Computed values

At the GGA-PBEsol level, VRh (P2/m, No. 10) shows a volume of 13.2 Å^3/atom. As measured, VRh (P4/mmm) has a volume of 13.58 Å³/atom (diffraction).
At the HSE level, SiTe (Cmc21) shows a computed electronic band gap of 1.02 eV. In experiments on SiTe (amorphous), the optical gap is 1.24 eV (mobility edge to mobility edge transition, pump-probe reflectivity).